Computed values

formula	space group	system	method	remark	result	expt.
Ta5Mn	P4/mmm	-	r2SCAN meta-GGA	-	theoretical density 15.84 g cm⁻³; mean distance to the closest neighbouring atom 2.760 Å; a-axis lattice constant 3.180 Å; unit-cell parameter c 9.950 Å; average nearest-neighbor distance at the 8-coordinate Mn site 2.695 Å	-
NaLiSeO4	I-4	-	PBEsol+D3	-	E_f -1.45 eV/atom	-
Mg3Zn2Cu	Cmmm	-	PET-OMat-S (machine-learned potential)	-	volume 17.0 Å3/atom	-
PbCd2SeTe2	Cm	+0.75% uniaxial strain along [010]	PET-OMAD-S (machine-learned potential)	-	strain energy 0.171 meV per atom; axial stress under uniaxial loading (tensile positive) 0.213 GPa	-
bcc Nb	-	+1.5% uniaxial strain along [001], other dimensions held	DFT (PBEsol)	-	calculated E_gap 0.00 eV	unstrained Nb (Im-3m): band gap 0 eV (a metal, no gap)
Pb2H2O2ClBr	P3m1	-	HSE06 hybrid DFT	-	lowest zone-center optical phonon frequency (negative if imaginary) 28.76 cm⁻¹	-
Sr2AgP	R-3m	-	DFT (PBEsol)	-	lowest zone-center optical phonon frequency (negative if imaginary) 65.11 cm⁻¹	-
Cd3Zn2Te5	I-4m2	-	DFT-LDA	-	calculated E_gap 0.58 eV	Zn0.40Cd0.60Te (alloy, F-43m): band gap 1.84 eV (film, 4.5 K, exciton photoluminescence plus binding energy)
Ti2GaN	R3m	-	DFT (PBEsol)	without LO-TO splitting	highest phonon wavenumber at q = 0 (without LO–TO splitting) 616 cm⁻¹	-
InAlPSb	P2221	-	DFT (PBEsol)	-	transverse acoustic velocity v_T in polycrystalline form 2.543 km/s; Debye temperature from elastic wave velocities 281.7 K	-
AlSbAs2	Cm	-	HISS	-	near-Fermi-level density of states (DOS, window half-width ≈ 0.2 eV) 0.165 states/eV per atom	-
In4GaAsP4	Imm2	-	HSE06 hybrid DFT	-	calculated E_gap 1.21 eV	-
Ba2CuS3	Immm	-	HSE06 hybrid DFT	-	Debye temperature from elastic wave velocities 269.5 K	-
Ta3NbSe8	R-3m	-	rev-vdW-DF2	doubtful: it includes the strain energy of another functional's geometry	mixing energy relative to TaSe2 and NbSe2 in the R-3m structure -1.377 meV per atom	-
NaKS	P4/nmm	-	PBEsol+D3(BJ)	-	volume 24.8 Å3/atom	-
Cs2LiTlCl6	Fm-3m	+1% biaxial strain in the (001) plane	r2SCAN meta-GGA	-	calculated E_gap 2.02 eV	-
MgSnSe2	R-3m	-	RPA@r2SCAN	doubtful: it includes the strain energy of another functional's geometry	E_f -0.90 eV/atom	-
BaCa2Sr3F6	C2/m	-	PET-MAD-S 1.6 (machine-learned potential)	-	transverse acoustic velocity v_T in polycrystalline form 2.580 km/s; Debye temperature from elastic wave velocities 297.1 K	-
Zr4P2Se3S	Pm	-1.5% uniaxial strain along [100]	r2SCAN+D3(BJ)	-	volume 21.7 Å3/atom	-
Na3Ba2CaP2Bi	Amm2	-	r2SCAN meta-GGA	-	theoretical density 4.174 g cm⁻³; mean distance to the closest neighbouring atom 3.085 Å; a-axis lattice constant 4.716 Å; b lattice parameter 13.68 Å; unit-cell parameter c 8.071 Å; average nearest-neighbor distance at the 9-coordinate Bi site 3.236 Å	-
Mo2Ru3Al2Rh	Amm2	-	DFT (PBEsol)	-	Debye temperature from elastic wave velocities 446.5 K	-
Sc2NbZn	P4/mmm	-2.4% biaxial strain in the (100) plane	r2SCAN meta-GGA	without LO-TO splitting	highest phonon wavenumber at q = 0 (without LO–TO splitting) 240 cm⁻¹	-
VW	Amm2	on the lattice of TiW	DFT-LDA	-	calculated E_gap 0.00 eV	-
YTi2Al9	P-3m1	-	PET-OMAD-S (machine-learned potential)	-	bulk modulus B_0 90 GPa	-